Calculated properties

Calculations on AgCu2Sn4 (R-3m, No. 166) with HSE yield a volume of 21.6 Å³/atom.

With PET-OMat-S+D3(BJ) (machine-learned potential), we obtain for CaSe3 (Cmcm, No. 63) (remark: doubtful: it relaxed to a cell whose proportions differ from the given one's by over 8%) a volume of 25.0 Å³/atom.

Calculations on Cs5HBr3F (Cm, No. 8) with PBEsol+D3(BJ) yield a volume of 36.0 Å³/atom.

Calculations on SrNi2As2 (I4/mmm, No. 139) (biaxially strained by +3% in the (100) plane) with HSE12s yield a volume of 18.3 Å³/atom.

Calculations on tantalum tetratelluride (TaTe4) (P4/mcc, No. 124) with DFT-LDA yield a volume of 28.1 Å³/atom. Experiment gives TaTe4 (P4cc) a volume of 28.89 Å³/atom (diffraction).

With rigid-ion Morse (force field), we obtain for tetragonal perovskite barium titanate (biaxially strained by -2.4% in the (110) plane) (remark: doubtful) a volume of 12.4 Å³/atom. As measured, unstrained BaTiO3 (P4mm) has a volume of 12.81 Å³/atom (298 K, diffraction).

Calculations on AuCuSb (F-43m, No. 216) with PET-OMat-S (machine-learned potential) yield a volume of 21.1 Å³/atom.

With SCAN+rVV10, we obtain for GaAl4N5 (Immm, No. 71) (at 3 gigapascals) a volume of 8.3 Å³/atom.